First-principles data

| Crystal | Space group | expt. | Method | Remark | Atomic volume [A^3/atom] |
|---|---|---|---|---|---|
| CoIr$_{2}$Al$_{3}$ | P$\bar{3}$m1, trigonal | - | DFT-PBEsol | - | 12.8 |
| 2H-LiNbS$_{2}$ | P6$_{3}$/mmc, hexagonal | volume 15.49 Å³/atom (diffraction) | DFT-PBEsol | - | 15.4 |
| ScInGa$_{2}$N$_{4}$ | Pm, monoclinic | - | DFT-PBE | - | 13.6 |
| hafnium titanate (HfTiO$_{4}$) | I$\bar{4}$m2, tetragonal | - | DFT (LDA) | - | 12.3 |
| LiCoF4 | P21/c | volume 10.65 Å³/atom (diffraction) | DFT-r2SCAN | not the ground state | 10.7 |
| CdCl2 | R-3m | volume 24.94 Å³/atom (diffraction) | PBE+D3(BJ) | - | 25.2 |
| V2MoO8 | P2 | V2MoO8 (Cmm2): volume 13.18 Å³/atom (diffraction) | DFT-PBEsol | doubtful: it relaxed to a cell whose proportions differ from the given one's by over 8% | 12.9 |
| InGa$_{3}$Al$_{2}$As$_{4}$N$_{2}$ | Cm, monoclinic | - | WC | - | 19.1 |
| In$_{5}$GaAl$_{2}$Sb$_{8}$ | Imm2, orthorhombic | - | PET-MAD-S 1.6 (machine-learned potential) | - | 32.8 |
| Cd2MgZnSe4 | Pm | - | PET-OMat-S (machine-learned potential) | - | 27.5 |
| PdNiAlBi | Pmn2$_{1}$, orthorhombic | - | PET-OMat-S (machine-learned potential) | - | 17.4 |
| fcc palladium | - | volume 14.75 Å³/atom (diffraction) | DFT-PBE | - | 15.3 |
| MnP-type PdSi | Pnma | volume 14.65 Å³/atom (diffraction) | DFT-PBE | - | 15.1 |
| MnFe | P4/mmm, tetragonal | - | MEAM (force field) | - | 12.1 |
| Al$_{3}$In$_{3}$S$_{7}$ | Pm, monoclinic | - | DFT-PBEsol | - | 20.9 |
| CdHgSTe | Cm, monoclinic | - | DFT-PBE | - | 31.7 |
| kotoite (Mg$_{3}$B$_{2}$O$_{6}$) | - | volume 9.29 Å³/atom (diffraction) | MACE-MPA-0 (machine-learned potential) | - | 9.6 |
| CsCl-type AlFe | - | volume 12.32 Å³/atom (diffraction) | DFT-PBE | - | 11.9 |
| selenium (Se) | C2, monoclinic | Se (P21/c): volume 30.13 Å³/atom (diffraction) | DFT (LDA) | doubtful: it relaxed to a cell whose proportions differ from the given one's by over 8% | 23.1 |
| Sn$_{2}$GeSiO$_{8}$ | Pmmm, orthorhombic | - | MACE-MPA-0 (machine-learned potential) | - | 10.8 |
| CaCdBi$_{4}$O$_{12}$ | Pm, monoclinic | - | DFT-r2SCAN | - | 14.3 |
| Ga$_{2}$S$_{2}$Se | Cc, monoclinic | - | PET-MAD-S 1.6 (machine-learned potential) | - | 22.9 |
| ilmenite-type zinc metastannate | R$\bar{3}$, rhombohedral | - | DFT-PBEsol | - | 11.5 |
| SnCdTe2 | R-3m | - | DFT-PBE | - | 30.4 |